Simulation summary

When the scandium copper silicide ScCu$_{2}$Si$_{2}$ (I4/mmm) is calculated with DFT (r2SCAN), the volume is 14.5 Å³ per atom. When cadmium metaarsenate (CdAs$_{2}$O$_{6}$) (P$\bar{3}$1m) is calculated with AFQMC on cohesion (against r2SCAN), the correction by AFQMC to the cohesive energy is 0.05 eV per atom. We ran DFT (r2SCAN) on Sr3Ni2Cu4P6 (I4/mmm) and found that its magnetic moment is 0.00 μB per atom. We ran AFQMC on cohesion (with the RPA's size correction) on YAlCO (P6$_{3}$mc) and found that its cohesive energy by AFQMC is 6.43 eV per atom and its share of the cohesive energy that comes from correlation is 30 %. When a tau-manganese aluminum(110) slab (P4/mmm) is calculated with DFT (r2SCAN), the work function is 4.56 eV. We ran derived from r2SCAN and from the RPA on formation and cohesion (on r2SCAN's orbitals) on Mg2PdAg (P4/mmm) and found that its disagreement between the RPA's formation energy and the functional's is 0.005 eV per atom. When Bi2Zr2O7 (Fd-3m) is calculated with G0W0@r2SCAN (with r2SCAN's spin-orbit coupling added), the calculated least direct gap by G0W0 with spin-orbit coupling is 3.71 eV and the calculated excess of the least direct gap over the band gap by G0W0 with spin-orbit coupling is 0.04 eV. We ran DFT (r2SCAN) on Ca3Ga3TaSi2O14 (P321) and found that its bulk modulus is 113 GPa. We ran DFT (r2SCAN) on a KSbB$_{2}$O$_{6}$(11$\bar{2}$) slab (Cc) and found that its surface energy is 0.90 J/m². When the sodium barium phosphide Na$_{4}$Ba$_{3}$P$_{4}$ (Immm) is calculated with r2SCAN+rVV10, the magnetic moment is 0.00 μB per atom. When the platinum indium silicide Pt$_{7}$InSi$_{2}$ (I4/mmm) is calculated with DFT (r2SCAN), the shear modulus is 69 GPa and the Young's modulus is 189 GPa. When 9R-barium manganite (R$\bar{3}$m) is calculated with r2SCAN+U, the volume is 13.0 Å³ per atom. When BaMnO3 (R-3m) is measured, the volume is 12.93 Å³/atom (diffraction). We ran the RPA on formation and cohesion (on r2SCAN's orbitals) on ZrCu5 (F-43m) and found that its cohesive energy by the RPA is 3.83 eV per atom. We ran DFT (r2SCAN) on Nd2Fe15Al2 (R-3m) and found that its density is 7.16 g/cm³, its energy above competing phases is 102 meV/atom and its states at Fermi level is 0.79 per eV per atom. When the (110) surface plane of Ti$_{5}$TaCo$_{4}$ intermetallic (P4/mmm) is calculated with DFT (r2SCAN), the work function is 4.17 eV. We ran DFT (r2SCAN) on the (101) surface of Fe2Ir (I4/mmm) and found that its work function is 4.19 eV. When the thulium rhodium oxide Tm$_{3}$RhO$_{6}$ (R$\bar{3}$) is calculated with DFT (r2SCAN), the volume is 13.1 Å³ per atom. We ran DFT (r2SCAN) on the calcium yttrium manganese germanide CaYMn$_{4}$Ge$_{4}$ (P4/mmm) and found that its density is 5.74 g/cm³, its energy above competing phases is 1 meV/atom, its cohesive energy is 4.01 eV/atom and its states at Fermi level is 0.28 per eV per atom. When Ti2VO4 (Imma) is calculated with HSEsol, the volume is 10.8 Å³ per atom. We ran DFT (r2SCAN) on Pr4CuS3 (I4/mmm) and found that its shear modulus is 41 GPa and its Young's modulus is 105 GPa. When yttrium hafnate (Y$_{2}$Hf$_{2}$O$_{7}$) (Ama2) (NM calculation) is calculated with DFT (r2SCAN), the density is 7.59 g/cm³ and the cohesive energy is 7.55 eV/atom. We ran DFT (r2SCAN) on the scandium zirconium nitride ScZr$_{3}$N$_{4}$ (C2/m) and found that its density is 6.55 g/cm³, its energy above competing phases is 6 meV/atom, its cohesive energy is 7.05 eV/atom and its states at Fermi level is 0.28 per eV per atom. We ran r2SCAN+rVV10 on the barium bismuth oxide BaBi$_{2}$O$_{6}$ (P$\bar{3}$1m) and found that its density is 6.98 g/cm³, its energy above competing phases is 8 meV/atom and its cohesive energy is 4.26 eV/atom. When ZnCoSi$_{2}$O$_{6}$ (C2/c) is calculated with r2SCAN+U, the bulk modulus is 103 GPa. When Al2Si2O5(OH)4 (P1) is calculated with r2SCAN+rVV10, the density is 2.65 g/cm³, the energy above competing phases is 10 meV/atom and the cohesive energy is 5.53 eV/atom. Measurements on it find a density of 2.58 g/cm³ (kaolin). When NaTcO4 (P21/c) is calculated with hybrid DFT (HSE06), the calculated least direct gap is 4.79 eV. When the (102) surface of Mn3Fe (Pmmm) is calculated with DFT (r2SCAN), the work function is 4.29 eV. We ran AFQMC on cohesion (against r2SCAN) on tetrafluorosilane (SiF$_{4}$) (I$\bar{4}$3m) and found that its correction by AFQMC to the cohesive energy is 0.03 eV per atom. When the nickel tantalum sulfide NiTa$_{3}$S$_{6}$ (P6$_{3}$22) is calculated with DFT (r2SCAN), the bulk modulus is 93 GPa. We ran DFT (r2SCAN) on an AlB2-type scandium diboride(10$\bar{1}$1) slab and found that its work function is 3.74 eV. When ScB2 (P6/mmm) is measured, the work function is 2.9 eV (298 K). When the (31$\bar{1}$) surface plane of zirconium zinc oxide Zr$_{4}$Zn$_{2}$O (C2/m) is calculated with DFT (r2SCAN), the surface energy is 1.64 J/m². When delafossite LaCuO$_{2}$ is calculated with r2SCAN+U, the formation energy is -2.57 eV per atom.